Computed values

Cr2 In1 S4 (I4₁/amd, no. 141); r2SCAN; average DOS within approximately ±0.4 eV of the Fermi level: 0.368 states/eV per atom; spin polarization near the Fermi level: 73.83 %; maximum site-projected spin moment: 3.217 μB
GaAl3N2As2 (Pm), Zn substituting for Al (site 1 of 3), 1 in 12; HSE06 (remark: doubtful); average DOS within approximately ±0.4 eV of the Fermi level: 0.103 states/eV per atom
MnCu2In (Fm-3m), Re substituting for Mn, 1 in 8; r2SCAN+rVV10; average DOS within approximately ±0.4 eV of the Fermi level: 0.305 states/eV per atom; spin polarization near the Fermi level: -21.79 %; maximum site-projected spin moment: 4.091 μB
SrAu3Ag2 (P6/mmm); HSE06; average DOS within approximately ±0.4 eV of the Fermi level: 0.338 states/eV per atom
CoNi5S8 (I-4m2); HSEsol; average DOS within approximately ±0.4 eV of the Fermi level: 0.317 states/eV per atom
CsCl-type FeAl; r2SCAN; average DOS within approximately ±0.4 eV of the Fermi level: 1.033 states/eV per atom; spin polarization near the Fermi level: -79.24 %; maximum site-projected spin moment: 0.875 μB [observed: ordered moment 0 μB (for Fe)]
In2 Pt3 (P6₃/mmc, no. 194), Ge_Pt center, 1 in 24; r2SCAN+D3(BJ); average DOS within approximately ±0.4 eV of the Fermi level: 0.265 states/eV per atom
Pd7 Rh1 (Fm3̄m, no. 225); HSEsol; average DOS within approximately ±0.4 eV of the Fermi level: 1.163 states/eV per atom
Hf3 N8 Ti1 Zr3 (R3̄m, no. 166), Ti_Hf⁰ center, 30-atom cell; HSE06; average DOS within approximately ±0.4 eV of the Fermi level: 0.190 states/eV per atom
Hg1 S3 Sn2 (I4/mmm, no. 139), S_Sn⁰ center, 30-atom cell; HSE06; average DOS within approximately ±0.4 eV of the Fermi level: 0.262 states/eV per atom
Au1 Ba1 Ge1 (P2₁3, no. 198), In_Au center, 1 in 8; PBEsol; average DOS within approximately ±0.4 eV of the Fermi level: 0.485 states/eV per atom
Al3 In2 Pd1 Y3 (P31m, no. 157), Hᵢ⁰ center, 27-atom cell; r2SCAN+rVV10; average DOS within approximately ±0.4 eV of the Fermi level: 0.307 states/eV per atom